Calculated properties

We ran B3LYP on Au2CaO4 (I4_1/a) and found that its volume is 13.5 Å³/atom. Measurements on it find a volume of 12.86 Å³/atom (diffraction).
We ran r2SCAN on the (112) face of Au2O8Pd5 (P-1) and found that its surface energy is 0.98 J/m2.